| Formula | Space group | System | Theory | Remark | Result | lab value |
|---|---|---|---|---|---|---|
| fluorite-type AuGa<sub>2</sub> | - | - | DFT (PBEsol) | - | electronic MFP λ<sub>e</sub> (T = 300 K) 11.35 nm | - |
| orthorhombic B4 Mg1 Ti1 | Pmmm | - | DFT (PBEsol) | - | mean atomic volume 8.8 Å³/atom | - |
| hcp Re | P63/mmc | - | WC | doubtful | average v<sub>F</sub> 5.197 10⁵ m/s | - |
| trigonal Ag1 Rh1 Ru2 | P3m1 | - | PET-OMat-S (machine-learned potential) | - | frequency of the lowest Γ-point optical mode (negative values denote imaginary frequencies) 67.81 1/cm | - |
| indium phosphide | - | +0.75% biaxial strain in the (111) plane | DFT (PBEsol) | - | mean atomic volume 25.7 Å³/atom | unstrained InP (F-43m): volume 25.41 Å³/atom (diffraction) |
| rock-salt NaCl | Fm-3m | at 2 GPa | PET-MAD-S 1.6 (machine-learned potential) | - | mean atomic volume 20.7 Å³/atom | NaCl (Fm-3m) at ambient pressure: volume 22.43 Å³/atom (298 K, diffraction) |
| hexagonal Au2 Pd1 Sn1 | P-6m2 | - | MACE-MPA-0 (machine-learned potential) | doubtful: the cell is unstable against strain in DFT | elastic modulus C<sub>11</sub> 66.12 GPa; elastic modulus C<sub>12</sub> 91.82 GPa; elastic modulus C<sub>13</sub> 71.83 GPa; elastic modulus C<sub>33</sub> 123.0 GPa; elastic modulus C<sub>44</sub> 23.47 GPa | - |
| tetragonal N1 Ru1 Ta1 | P4/nmm | - | DFT-LDA | - | ΔE<sub>f</sub> -0.83 eV per atom | - |
| B2 LuMg | Pm-3m | - | DFT (PBE) | - | mean atomic volume 25.7 Å³/atom | volume 25.33 Å³/atom (diffraction) |
| rhombohedral potassium lanthanum sulfide | R-3m | - | GW (G₀W₀@PBEsol) | - | calculated minimum direct energy gap 4.343 eV | - |
| VZrCSi | P4/mmm | - | DFT (PBEsol) | - | ρ 5.538 g/cc; mean NN distance 2.336 Å; a-axis lattice constant 3.304 Å; unit-cell parameter c 5.007 Å; mean bond length between the V site and its 6 nearest neighbours 2.392 Å | - |
| trigonal Al1 B1 P2 | P3m1 | - | HSE06 hybrid DFT | - | calculated band gap E<sub>g</sub> 1.07 eV | - |